First-principles data

formula	symmetry	case	functional	remark	result	observed
V4MoMn (110) surface	P4/mmm	-	r²SCAN	-	adsorption energy of whole H2O in r2SCAN -0.77 eV	-
Mo3Zn2N (210) surface	P4132	-	r²SCAN	-	surface energy 2.32 J/m2	-
Li2HfN2	P-3m1	-	the study of doping limits (r²SCAN, against HSE06's band edges)	-	p-type doping limit above the valence-band top 0.40 eV; n-type doping limit below the conduction-band bottom 0.21 eV	-
Ni2Rh3 (31-1) surface	C2/m	-	r²SCAN	-	surface energy 2.09 J/m2	-
δ-HfN	-	-	r²SCANh	-	formation energy -1.88 eV/atom	formation enthalpy = -88.2 kcal/mol (B1, 298 K)
C15 TaV2	Fd-3m	-	r²SCAN	-	shear modulus 31 GPa; Young's modulus 89 GPa	shear modulus = 47.8 GPa (10 K, resonant ultrasound spectroscopy); TaV2 (alloy, Im-3m): Young's modulus = 143.8 GPa (295 K, resonant ultrasound spectroscopy)
SrMg9Ag3 (021) surface	C2/m	-	r²SCAN	-	adsorption energy of whole H2 in r2SCAN -0.06 eV	-
Pb2Ti3O8	C2/m	-	r²SCAN+U	-	net magnetic moment 0.00 μB/atom	-
MgSnF6	R-3	-	HSE06	-	calculated band gap 7.79 eV	-
Cd5OS4	I-4m2	-	DD-RSH-CAM	-	calculated band gap by DD-RSH-CAM 2.35 eV	-
Cr2TiSe4	C2/m	-	r²SCAN	-	largest atomic moment 3.16 μB; magnetisation 0.66 T; size of the spin polarisation at Fermi level 100 %; lead of parallel spins over the best other order 26 meV per magnetic atom	-
RbAu3Se2	P-3m1	(0001) surface	r²SCAN+rVV10	may be polar	surface energy 0.50 J/m2	-